DFT results

## CoNiCuAl (I-4m2)
SevenNet-l3i5 (machine-learned potential) results
remark: without LO-TO splitting
highest zone-center phonon: 326 cm-1

## ZrSi5C5Sn (Cm)
DFT-PBE results
density of states within about 0.4 eV of the Fermi level: 0.226 states/eV per atom

## GdTaO4 (P2/c), +4.5% biaxial strain in the (100) plane
DFT-PBEsol results
lattice constant a: 4.987 Å
lattice constant b: 5.723 Å
lattice constant c: 5.576 Å
density: 8.458 g/cm³
mean distance to the nearest neighbour: 1.999 Å
shortest distance from O to its first shell of neighbours: 1.882 Å
experiment: GdTaO4 (P2/c): a = 5.17 Å (on the paper's own axes)

## tausonite (SrTiO3), uniaxial strain ε = +2% along [110]
PET-MAD-S 1.6 (machine-learned potential) results
lowest optical phonon at the zone centre (negative if imaginary): -140.0 cm⁻¹